Computed values

compound	space group	case	functional	remark	result	experiment
CsRbLi2S2	No. 99	-	GGA-PBEsol	without LO-TO splitting	ω_max(Γ) 390 cm⁻¹	-
Ir2P2TeS	P21	-	GGA-PBEsol	-	CBM effective mass 0.56 m_e	-
Ni2Ga	No. 140	at a pressure of 8 GPa	r²SCAN	-	lattice parameter a 5.339 Å; mass density 8.982 g/cm3; mean NN distance 2.326 Å; avg. NN distance at the Ga site (10 neighbors) 2.374 Å	-
VTiRh6	P4/mmm	-	r²SCAN	-	ρph(300 K) in the ab plane 10.25 μΩ-cm; phonon-induced electrical resistivity in the c direction at 300 K 10.55 μΩ-cm; total EPC strength λ 0.306; conduction-electron mean free path at 300 K 9.494 nm	-
HfTiSi	No. 139	-	r²SCAN	-	formation energy per atom -0.76 eV per atom	-
MoNb2S6	No. 148	-	r2SCAN-L	doubtful: it includes the strain energy of another functional's geometry	formation energy per atom -1.01 eV per atom	-
Ag2HgSnS2Se2	No. 42	-	HSE	-	volume per atom 26.6 Å³ per atom	-
AgBTe2	No. 122	-	r²SCAN	-	CBM effective mass 0.40 m_e	-
Sn2TiSe4S2	No. 12	-	r2SCAN-L	doubtful: it includes the strain energy of another functional's geometry	formation energy per atom -0.69 eV per atom	-
SrZn2GeP	No. 107	-	DFT-LDA	-	formation energy per atom -0.45 eV per atom	-
Sn2SSe2Te	No. 156	-	rMS-RPBEl	-	DOS near EF (about ±0.2 eV) 0.205 states/eV per atom	-
In3AlP3Bi	No. 160	-	r²SCAN	-	reciprocal of the direction-averaged inverse hole effective mass 0.117 m_e	-
InAl3P2Sb2	R3m	-	HSE	-	calculated band gap 1.17 eV	-
Nb2Cr3Mo	No. 166	biaxial ε∥ = +0.5%, (0001) plane	AM05	-	DOS near EF (about ±0.2 eV) 1.227 states/eV per atom	-
Rb3KBr4F4	No. 38	-	r²SCAN	-	reciprocal of the direction-averaged inverse hole effective mass 2.055 m_e; maximum zone-centre vibrational frequency of the computational cell 291.6 cm⁻¹; enthalpy of mixing ΔH_mix from the I4/mmm end members KBrF and RbBrF 3.637 meV atom⁻¹	-
GeSb2Te4	No. 160	biaxial ε∥ = +1%, (0001) plane	r2SCAN+rVV10	-	lattice parameter a 4.265 Å; c-axis lattice parameter 42.51 Å; mass density 6.150 g/cm3; mean NN distance 2.973 Å; shortest Sb–X distance (X in the first shell) 2.992 Å; longest Sb bond length in the first coordination shell 3.180 Å	unstrained GeSb2Te4 (stable, layered, R-3m): density 6.467 g/cm³ (calculated from lattice parameters)
BiSbV2O8	No. 3	biaxial ε∥ = +4.5%, (100) plane	r²SCAN	-	volume per atom 17.8 Å³ per atom	-
Rb2AsOF5	No. 107	-	GGA-PBEsol	-	Hill shear modulus 7.77 GPa; E_Hill 20.34 GPa; C11 29.14 GPa; C12 12.31 GPa; C13 12.71 GPa	-
Cu3Au-type VPt3	-	[111] axis strained uniaxially by +2%	HSE	-	min. optical phonon freq. at Γ (imag. as negative) 114.9 cm⁻¹	-
BaMgIn3	No. 119	-	GGA-PBEsol	without LO-TO splitting	ω_max(Γ) 197 cm⁻¹	-
PtS	P42/mmc	-1.5% uniaxial strain along [100]	BEEF-vdW	-	volume per atom 19.1 Å³ per atom	unstrained PtS (P42/mmc): volume 18.36 Å³/atom (diffraction)
ZrZnGa2	No. 123	-	r²SCAN	-	ρph(300 K) in the ab plane 7.877 μΩ-cm; phonon-induced electrical resistivity in the c direction at 300 K 7.215 μΩ-cm; total EPC strength λ 0.231; conduction-electron mean free path at 300 K 19.05 nm	-
metacinnabar (HgS)	-	-	optPBE-vdW	-	volume per atom 27.5 Å³ per atom	volume 25.05 Å³/atom (diffraction)
Rb2HOBr	No. 11	[001] axis strained uniaxially by +1%	r²SCAN	-	min. optical phonon freq. at Γ (imag. as negative) 36.36 cm⁻¹; direction-averaged optical dielectric constant 2.409; orientationally averaged refractive index in the long-wavelength limit 1.552	-